NiBiIO6 (space group #149) by r²SCAN+U => formation energy -0.94 eV per atom
magnesium aluminium oxide spinel (space group #227) by DFT-r2SCAN => formation energy -3.25 eV per atom [measured: formation enthalpy -2299 kJ/mol, or -3.404 eV/atom (298 K, NIST-JANAF thermochemical tables)]
PdMnO4 (space group #65) by DFT-r2SCAN => formation energy -1.19 eV per atom
Sc3GeN (space group #127) by DFT-PBEsol => formation energy -1.29 eV per atom
Ca2Ta2O7 (space group Fd-3m) by DFT-HSE06 => formation energy -3.14 eV per atom
ZrHfSrBaO6 (space group #216) by DFT-r2SCAN => formation energy -3.60 eV per atom
IrSr6Na2 (space group #225) by DFT-r2SCAN => formation energy -0.12 eV per atom
Au2Ca5 (space group #15), treated as non-magnetic by DFT-r2SCAN => formation energy -0.57 eV per atom